First-principles data

## KWB3O8 in P1
at 0 K, r²SCAN results
max. clamped EO coefficient rij: 15.45 pm/V
maximum clamped electro-optic figure of merit n³r: 66.7 pm/V
constant-strain n³r normalised by the permittivity along the field for the most favourable direction: 12.01 pm/V

## La2Ge2NH in Amm2, #38
r2SCAN meta-GGA results
D_calc: 5.91 g/cm³
energy relative to the most stable decomposition products: 73 meV per atom
cohesive energy: 4.70 eV atom⁻¹
DOS(EF): 0.29 per eV per atom

## MgHg2F4 in I4mm
r²SCAN+rVV10 results
D_calc: 6.61 g/cm³
energy relative to the most stable decomposition products: 167 meV per atom
cohesive energy: 3.26 eV atom⁻¹

## Ti2CoOs in Fm-3m
r2SCAN meta-GGA results
D_calc: 10.16 g/cm³
cohesive energy: 6.16 eV atom⁻¹
DOS(EF): 0.51 per eV per atom

## Ca2SnGe2 in P4/mbm
GGA-PBEsol results
clean-limit coherence length: 710 nm
electron–phonon coupling constant times mean square phonon energy: 105 meV²
λL (clean limit): 58 nm
logarithmic average phonon frequency ω_log: 12.2 meV

## Ba2PdO3 in Immm, #71
r²SCAN with independent particles and r²SCAN's gap, where absorption reaches 1 per μm results
remark: by direct transitions alone, 1.59 eV above the indirect gap
E(α = 1 μm⁻¹): 1.88 eV

## Lu2O2Se in P-3m1, #164
DD-RSH-CAM with spin-orbit coupling results
theoretical energy gap: 3.33 eV

## HoGaO3 in P63cm, #185
r2SCAN meta-GGA results
mean atomic volume: 12.1 Å3/atom

## Ba2PoO4 in I4/mmm, #139
HSE06 hybrid DFT results
theoretical lowest direct bandgap: 0.89 eV
D_calc: 6.97 g/cm³
energy relative to the most stable decomposition products: 8 meV per atom

## Tl3OBr in P63/mmc, #194
r²SCAN with spin-orbit coupling results
r2SCAN spin splitting at the valence band maximum: 0.000 meV
αR (VBM, r2SCAN): 0.00 eV Å
r2SCAN spin splitting at the conduction band minimum: 0.000 meV
r²SCAN conduction-band-edge Rashba constant: 0.00 eV Å
ΔE_valley (VBM, r2SCAN): 0.000 meV

## NbSiSb in P4/nmm, #129
r2SCAN meta-GGA results
mean atomic volume: 18.3 Å3/atom

## γ-CuBr in F-43m, #216
r2SCAN meta-GGA results
high-frequency dielectric constant ε∞: 5.12
lab value: electronic permittivity 4.06

## CaAu3Ge in P4/nmm, #129
r²SCAN, for the best-conducting or the mean polarisation results
energy of the lowest-lying plasmon mode for the most conducting or the mean polarization: 11.06 eV

## Li2AgAs in Cmcm, #63
r²SCAN+rVV10 results
heat of formation: -0.50 eV atom⁻¹

## SrN2 in I4/mmm, #139
r²SCAN+rVV10 results
mean atomic volume: 14.9 Å3/atom

## Rb2NbVO6 in C2221
r2SCAN meta-GGA results
net spin moment: 0.00 μB per atom

## LiAl in Pm-3m, #221
r2SCAN meta-GGA results
mean atomic volume: 15.3 Å3/atom

## CsRb2SiF7 in P4/mbm, #127
r2SCAN meta-GGA results
heat of formation: -3.33 eV atom⁻¹

## α-GaGeTe
r²SCAN+rVV10 results
D_calc: 5.40 g/cm³
energy relative to the most stable decomposition products: -3 meV per atom
cohesive energy: 3.48 eV atom⁻¹
lab value: density 5.46 g/cm³ (rhombohedral, calculated from lattice parameters, X-ray)

## Li3AlF6 in R-3c, #167
HSE06 hybrid DFT results
theoretical energy gap: 9.58 eV

## Li2CaSn2 in I4/mmm, #139, wavelength: 633, thickness: 10
GGA-PBE results
minimum principal-axis plasma energy ħω_p,min: 3.16 eV
lowest plasmon energy: 11.86 eV
lightness index L*: 76
width of the energy window where the principal components of Re ε differ in sign: 0.00 eV

## LaTiNbO6 in Pna21
DFT-LDA results
mean atomic volume: 12.1 Å3/atom

## SrPbBrCl3 in Pmn21, #31
r²SCAN+rVV10 results
net spin moment: 0.00 μB per atom

## LuMg2Ni in Cmcm
r²SCAN, from the optical spectrum results
Drude plasma frequency: 4.62 eV